hexagonal CsCoCl₃ (P6₃/mmc)
functional: PBEsol
volume: 25.4 Å³/atom
expt.: volume 27.09 Å³/atom (diffraction)

trigonal NaMgYI₆ (P312)
functional: MN15-L
remark: doubtful
conduction-band effective mass: 0.77 mₑ

Hf9Ta2NbO3 (P-3m1), -0.75% uniaxial strain along [0001]
functional: PET-OMat-S (machine-learned potential)
strain energy per atom: 0.740 meV per atom
applied uniaxial stress (σ > 0 for tension): -1.739 GPa

monoclinic Ba₂SO (C2/m), P2/m-ordered, unlike-pair fraction 25%
functional: LDA
theoretical bandgap: 2.04 eV

trigonal BaTiSe₃ (P3m1)
functional: SevenNet-l3i5 (machine-learned potential)
volume: 27.5 Å³/atom

trigonal Ta₂Mo₂CN₃ (P3m1), -0.5% [0001] uniaxial strain
functional: PET-MAD-S 1.6 (machine-learned potential)
volume: 10.6 Å³/atom

tetragonal YLu₂Ag₃ (P4/mmm)
functional: r2SCAN
average DOS within approximately ±0.2 eV of the Fermi level: 0.537 states/eV per atom

CaAs (P-62m), -1% uniaxial strain along [0001]
functional: r2SCAN
strain energy per atom: 0.839 meV per atom
applied uniaxial stress (σ > 0 for tension): -0.993 GPa

trigonal ZrSiC₂ (P3m1), (0001)-plane biaxial strain: +2%, cell clamped out of plane
functional: PBEsol
avg. NN distance rNN: 1.993 Å
shortest center-to-vertex distance in the Zr coordination polyhedron: 2.116 Å
longest Zr bond length in the first coordination shell: 2.263 Å

orthorhombic Ba₂BiTaO₆ (Pmm2), -1% [010] uniaxial strain
functional: PBEsol
harmonic average of the effective mass of holes over crystal directions: 1.108 mₑ
strain energy per atom: 0.365 meV per atom
applied uniaxial stress (σ > 0 for tension): -0.598 GPa

monoclinic S₂As₂O₉ (P2₁/c), at 2 GPa
functional: MACE-MPA-0+D3(BJ) (machine-learned potential)
remark: without LO-TO splitting
highest optical phonon frequency at Γ: 1222 cm⁻¹

hexagonal ZrWN₂ (P-6)
functional: PBEsol
volume: 11.6 Å³/atom

rhombohedral RbBiCl₆ (R-3m)
functional: PBEsol
heat of formation: -0.93 eV atom⁻¹

cubic BaSrAgSb (F-43m)
functional: PET-MAD-S 1.6 (machine-learned potential)
volume: 33.8 Å³/atom

trigonal Bi₅SbS₄Te₅ (P3m1), +2% equibiaxial strain in (0001)
functional: r²SCAN0
theoretical Eg (direct): 1.379 eV

rhombohedral In₅AlN₄P₂ (R3)
functional: r2SCAN
volume: 17.6 Å³/atom

orthorhombic CaSnS₂ (Imma)
functional: PET-OMat-S+D3(BJ) (machine-learned potential)
volume: 23.5 Å³/atom

orthorhombic TiCoRhSi (Cmmm), +2% equibiaxial strain in (001)
functional: PBEsol
volume: 12.8 Å³/atom

tetragonal AgCu (P4/mmm), uniaxial ε_[100] = +2%, ε⊥ = 0
functional: AM05
remark: doubtful
⟨vF⟩: 11.65 10⁵ m/s

1T-ZrTe2 (P-3m1), +1.6% uniaxial strain along [1-100], other dimensions held
functional: rSCAN
average DOS within approximately ±0.2 eV of the Fermi level: 0.219 states/eV per atom
⟨vF⟩: 3.686 10⁵ m/s

triclinic Se₂S (P1), -1.2% equibiaxial strain in (001)
functional: r²SCAN+D3(BJ)
strain energy per atom: 0.676 meV per atom
average in-plane stress (σxx + σyy)/2 (tensile > 0): -0.247 GPa

orthorhombic TiVGe₂ (Pmm2), -3% equibiaxial strain in (100)
functional: PBEsol
average DOS within approximately ±0.2 eV of the Fermi level: 0.790 states/eV per atom
⟨vF⟩: 3.211 10⁵ m/s
strain energy per atom: 15.15 meV per atom
average in-plane stress (σxx + σyy)/2 (tensile > 0): -3.565 GPa

orthorhombic U₂TlSe₆ (Immm), +2.4% equibiaxial strain in (001)
functional: PBEsol
unit-cell parameter a: 3.998 Å
cell length b: 5.617 Å
cell parameter along the c axis: 20.93 Å
density: 8.154 g cm⁻³
avg. NN distance rNN: 2.875 Å
shortest center-to-vertex distance in the U coordination polyhedron: 2.838 Å
expt.: U2TlSe6 (Immm): a = 4.039, b = 5.552, c = 21.646 Å (100 K, diffraction, on the paper's own axes)

trigonal Co₂Al₃ (P-3m1)
functional: PBEsol
average DOS within approximately ±0.2 eV of the Fermi level: 0.792 states/eV per atom

tetragonal Zn₅Cu (P4/mmm)
functional: HSE06
average DOS within approximately ±0.2 eV of the Fermi level: 0.255 states/eV per atom

orthorhombic C₄H₆N₂S₂Sn (Pmmn), at 1 GPa
functional: rVV10
volume: 12.9 Å³/atom
expt.: C4H6N2S2Sn (Pmmn) at ambient pressure: volume 13.92 Å³/atom (174 K, diffraction)

O1-NiO₂ (P-3m1), P-3m1 starting geometry
functional: RPA@r²SCAN
heat of formation: -0.72 eV atom⁻¹

ilmenite NiTiO₃ (R-3), -1% [0001] uniaxial strain
functional: r2SCAN
net magnetic moment μ: 0.40 μB/atom
expt.: unstrained NiTiO3 (R-3): saturation moment per atom 0.446 μB (in a saturating field, 1.5 K, pulsed-field magnetisation)

Mn2Fe3Ni5 (P4/mmm)
functional: WC
net magnetic moment μ: 1.27 μB/atom

orthorhombic V₁₁Mn (Immm)
functional: PET-OMat-S (machine-learned potential)
bulk elastic modulus: 179 GPa

Sn3Pb3Se5Te (P4mm)
functional: SCAN
harmonic average of the effective mass of holes over crystal directions: 0.233 mₑ

B4SbAsP2 (Pm), +4.5% shear strain between [010] and [001]
functional: HSE06
theoretical bandgap: 0.89 eV